First-principles data

When WP6F18 (space group R-3) is calculated with r²SCAN+rVV10, the modulus of rigidity is 7 GPa and the E is 17 GPa.
When Ta2Pb2O7 (space group Cmc2_1) is calculated with r2SCAN, the bulk modulus B_0 is 104 GPa.
When K3C4S (space group R-3m) is calculated with r²SCAN+rVV10, the ρ is 1.72 g/cm^3, the E_hull (compound itself excluded from the hull) is 32 meV atom⁻¹, the cohesive energy is 5.05 eV per atom and the DOS at E_F is 0.16 per eV per atom.
When FeSb2O3CF11 (space group P1) is calculated with r²SCAN+U+rVV10, the ρ is 3.76 g/cm^3 and the E_hull (compound itself excluded from the hull) is 25 meV atom⁻¹.
When Ga4ZnTaHfGe(101) (space group Pmm2) is calculated with r2SCAN, the surface energy is 1.5 J/m2.
When Pd4Sm3As4 (space group Immm) is calculated with r2SCAN (remark: 4f moments left out), the magnetic moment per atom is 0.0 μ_B/atom.
When Rh2GaFeO6 (space group R3) is calculated with r²SCAN+U, the ρ is 6.88 g/cm^3.
When AlGeSi2Te (space group R-3m) is calculated with r²SCAN+rVV10, the lightest principal electron mass is 0.34 mₑ, the electron effective mass in the heaviest direction is 1.21 mₑ, the CB to CB+1 separation ΔE at the CBM k-point is 0.20 eV, the closest approach in energy of the next band to the lowest conduction band in the vicinity of the CBM is 0.01 eV, the magnitude of the exchange splitting of the conduction band edge is 0.00 eV and the hole effective mass in the lightest direction is 0.16 mₑ.
We ran r2SCAN on ReW2Ti (space group F-43m) and found that its magnetic moment per atom is 0.0 μ_B/atom.
We ran r2SCAN on Cu3Si (space group P63/mmc) and found that its bulk modulus B_0 is 165 GPa.
We ran r2SCAN on Y2S3 (space group Pnma) and found that its E_form is -2.4 eV per atom. When Y2S3 (P21/m) is measured, the formation enthalpy is -1180 kJ/mol (298 K).
We ran linear response in r²SCAN on RhTc3Y2 (space group P6_3/mmc) (spin-orbit: if heavy) and found that its λ_ep (r2SCAN, with any SOC correction) is 0.50.
When SmNdO3 (space group R-3) is calculated with HSE06+D3, the E_form is -3.5 eV per atom.
We ran r2SCAN on MoSi12As6 (space group R-3) and found that its modulus of rigidity is 24 GPa and its E is 64 GPa.
When Ba2Ta5Nb10O32 (space group P1) is calculated with r2SCAN, the average volume per atom is 13 A^3/atom.
When CaTaN2 (space group R-3m) is calculated with r2SCAN, the E_form is -1.4 eV per atom. Measurements on it find a formation enthalpy of -643.7 kJ/mol (powder, high-temperature oxide melt drop solution calorimetry).
We ran r2SCAN on SrSbO2Br (space group Cmcm) and found that its modulus of rigidity is 27 GPa and its E is 68 GPa.
When Li5GeP3 (space group Imm2) is calculated with r2SCAN, the magnetic moment per atom is 0.0 μ_B/atom.
When Ca3SrCl8(110) (space group Pm-3m) is calculated with r2SCAN, the surface energy is 0.3 J/m2.
When Pt3CdO7 (space group R-3) is calculated with r2SCAN, the E_form is -0.7 eV per atom.
When GdFePd6 (space group Fm-3m) is calculated with r2SCAN, the average volume per atom is 16 A^3/atom.
We ran r²SCAN+rVV10 on Cu3ZnTe4 (space group I-42m) and found that its ρ is 6.28 g/cm^3, its E_hull (compound itself excluded from the hull) is 49 meV atom⁻¹, its cohesive energy is 3.15 eV per atom and its DOS at E_F is 0.62 per eV per atom.
We ran phonons at Γ and the response to a field (r²SCAN+rVV10) on As2Te2Se (space group P21/c) (temperature: 600, bands: hse06, carriers: electrons, doping: 19) and found that its AMSET input static dielectric constant ε_0 is 15.4 and its effective PO phonon energy ħω_PO is 12 meV.
When SnTi3O8 (space group Immm) is calculated with r²SCAN+rVV10, the bulk modulus B_0 is 233 GPa.